Formula; Symmetry; Case; Method; Remark; Result; experiment
Ba2Al2O5; I-42m; -; DFT (PBEsol); -; Γ-point frequency of the computational cell's topmost phonon branch 829.4 cm-1; -
CaSeO4; I4_1/amd; -; r2SCAN+rVV10; doubtful; directionally averaged hole effective mass (harmonic mean) 3.222 m0; -
CsRbGeBr4; I4mm; -1% (110) biaxial strain; DFT (r2SCAN); -; "E_strain 0.772 meV/atom; average in-plane stress (tensile positive) -0.331 GPa"; -
NbV2C2; R-3m; -; OFR2; -; ΔHf -0.61 eV/atom; -
ordered YZrIr2Al0.5Ga0.5; C222; -; r2SCAN+rVV10; doubtful: it includes the strain energy of another functional's geometry; ΔHf -0.90 eV/atom; -
Ir2Rh2Cu; Cm; -; DFT (r2SCAN); -; lowest ω_opt(Γ) (< 0 if imaginary) 142.9 cm-1; -
antiferrodistortive SrTiO3; -; -; PBEsol+U+D3(BJ)-ATM; -; cell volume per atom 11.6 Å³/atom; volume = 11.84 Å³/atom (diffraction)
TaAl; P2_1/m; -; LAK; -; "electronic density of states near the Fermi level (within about 0.2 eV) 0.410 states/eV per atom; average electron speed at the Fermi level 4.883 10⁵ m/s"; -
ordered Mg0.5Cd0.5GeAs2; I-4; -; PET-OMat-S (machine-learned potential); -; "lowest ω_opt(Γ) (< 0 if imaginary) 50.98 cm-1; average lattice thermal conductivity at 300 K 6.493 W/m·K; 300 K lattice thermal conductivity (LTC) transverse to the c axis 6.804 W/m·K; phonon thermal conductivity along the c-axis at 300 K 5.869 W/m·K; direction-averaged lattice contribution to the thermal conductivity at 300 K with every element isotopically pure 6.603 W/m·K"; -
AgGaCl3Br; P1; under uniaxial strain of -2% in the [100] direction; hybrid DFT (HSE06); -; "cell parameter a 6.232 Å; unit cell dimension c 6.755 Å; ρ_calc 3.023 g/cm³; average nearest-neighbor distance ⟨dNN⟩ 2.291 Å; shortest center-to-vertex distance in the Cl coordination polyhedron 2.191 Å; maximum distance from Cl to its first-shell neighbors 2.196 Å"; -
SrZn5; P6/mmm; -; AM05; -; cell volume per atom 17.4 Å³/atom; SrZn5 (Pnma): volume = 19.59 Å³/atom (diffraction)
LaFeGe3; I4mm; -0.75% (001) biaxial strain; DFT (r2SCAN); -; lowest ω_opt(Γ) (< 0 if imaginary) 100.1 cm-1; -